Calculated properties

At the GGA-PBE level, Mn<sub>2</sub>CO (space group No. 187) (remark: doubtful) shows a heat of formation of -0.47 eV/atom.

At the GGA-PBEsol level, Zn<sub>3</sub>SeTe<sub>2</sub> (space group No. 164) (remark: doubtful) shows a D(E) averaged from about 0.2 eV below to about 0.2 eV above E<sub>F</sub> of 0.404 states/eV per atom.

At the PET-OMat-S (machine-learned potential) level, NiFeP<sub>2</sub>Br<sub>2</sub> (space group No. 6) (-1.2% biaxial strain parallel to (001)) (remark: doubtful: it relaxed to a cell whose proportions differ from the given one's by over 8%) shows an E<sub>strained</sub> − E<sub>unstrained</sub> of 1.477 meV per atom and a ⟨σ<sub>∥</sub>⟩ (tension positive) of -1.080 GPa.

At the RPBE level, GaAgSSe (space group No. 5) (ordered C2 structure) shows a V/N of 25.7 Å³ per atom.

At the SevenNet-l3i5 (machine-learned potential) level, ZnLiB<sub>2</sub> (space group No. 187) (remark: without LO-TO splitting) shows an ω<sub>max</sub>(Γ) of 1590 1/cm.

At the PET-MAD-S 1.6 (machine-learned potential) level, ZnCoAsBr (space group No. 160) (-2.4% biaxial strain parallel to (0001)) shows a V/N of 20.0 Å³ per atom.

According to r2SCAN+D3(BJ)-ATM+SOC, NbMoN (space group No. 156) has a D(E) averaged from about 0.2 eV below to about 0.2 eV above E<sub>F</sub> of 0.605 states/eV per atom and a Fermi velocity averaged over the Fermi surface of 5.637 10⁵ m/s.

At the PBE+D3(BJ) level, Ga<sub>2</sub>NP (space group No. 156) (at 10 GPa) shows a D(E) averaged from about 0.2 eV below to about 0.2 eV above E<sub>F</sub> of 0.075 states/eV per atom.

At the PBE+D3(BJ) level, Mo<sub>3</sub>WS<sub>8</sub> (space group No. 44) (biaxially strained by +1.6% in the (010) plane, cell otherwise fixed) shows a mean distance to the closest neighbouring atom of 2.411 Å, a min. S–1NN distance of 2.409 Å and a longest center-to-vertex distance in the S coordination polyhedron of 2.419 Å.

At the PET-MAD-S 1.6 (machine-learned potential) level, alpha-Ti (space group No. 194) (+0.8% biaxial strain parallel to (0001)) shows a V/N of 17.6 Å³ per atom. Measurements on unstrained Ti (P63/mmc) find a volume of 17.66 Å³/atom (diffraction).

At the GW (G₀W₀@PBE) level, Ga<sub>2</sub>InAlO<sub>6</sub> (space group No. 164) shows a calculated direct band gap of 3.877 eV.

According to GGA-PBEsol, SrSi<sub>6</sub>N<sub>8</sub> (space group No. 44) (shear strain of +4.5% between the [001] and [100] directions) (remark: doubtful) has an electron effective mass m* of 1.29 m_e.

At the GGA-PBE level, TaS4 (space group P4/mcc) (remark: without LO-TO splitting) shows an ω<sub>max</sub>(Γ) of 360 1/cm.

According to PW91, Cu<sub>4</sub>NiCo<sub>3</sub> (space group No. 5) (+1% biaxial strain parallel to (100)) has a D(E) averaged from about 0.2 eV below to about 0.2 eV above E<sub>F</sub> of 1.025 states/eV per atom, a spin polarisation near the Fermi level of -68.92 % and a maximum atom-resolved spin moment of 1.614 μB.

According to MACE-MPA-0 (machine-learned potential), Ga<sub>2</sub>CrMn (space group No. 225) has a heat of formation of -0.03 eV/atom.

According to SCAN, Al<sub>3</sub>CuAg (space group No. 8) (uniaxial ε_[100] = +2.4%, ε<sub>⊥</sub> = 0) has a D(E) averaged from about 0.2 eV below to about 0.2 eV above E<sub>F</sub> of 0.322 states/eV per atom.

According to GGA-PBEsol, AlGa<sub>2</sub>InSb<sub>4</sub> (space group No. 160) (remark: doubtful) has a c<sub>44</sub> of 23.83 GPa, a ν<sub>VRH</sub> of 0.282, an empirical Vickers hardness estimate of 3.785 GPa, an aggregate compressional wave velocity V<sub>P</sub> of 3.960 km s⁻¹, a transverse sound velocity v<sub>t</sub> of the polycrystalline aggregate of 2.181 km s⁻¹ and a Debye characteristic temperature from elastic data of 232.2 K.

According to r²SCAN, AlGa3SbP3 (space group R3m) has a heat of formation of -0.43 eV/atom.

At the HSE06@PBE level, YAl4BN6 (space group P3m1) (at 3 GPa) shows a calculated band-gap energy of 3.92 eV.

According to GGA-PBE, In<sub>2</sub>SeS (space group No. 31) (at 6 GPa) has an a-axis length of 4.001 Å, a b-axis lattice constant of 4.116 Å, a unit-cell parameter c of 10.95 Å, a density of 6.276 g cm⁻³, a mean distance to the closest neighbouring atom of 2.575 Å and a min. S–1NN distance of 2.525 Å.

According to GGA-PBEsol, WAs<sub>2</sub> (space group No. 139) has a D(E) averaged from about 0.2 eV below to about 0.2 eV above E<sub>F</sub> of 0.657 states/eV per atom and a Fermi velocity averaged over the Fermi surface of 5.275 10⁵ m/s.

At the LDA level, delta-MoN (space group No. 186) (biaxially strained by +1.6% in the (0001) plane, cell otherwise fixed) shows a D(E) averaged from about 0.4 eV below to about 0.4 eV above E<sub>F</sub> of 0.384 states/eV per atom.

According to r²SCAN, trigonal Mg6SeSTe4 (space group P3, no. 143) has an electron effective mass m* of 0.23 m_e.

According to GGA-PBEsol, Co4GeSi (space group Pmc21) (no spin) has an a-axis length of 3.715 Å, a b-axis lattice constant of 7.096 Å, a unit-cell parameter c of 4.887 Å, a density of 8.672 g cm⁻³ and a mean distance to the closest neighbouring atom of 2.313 Å.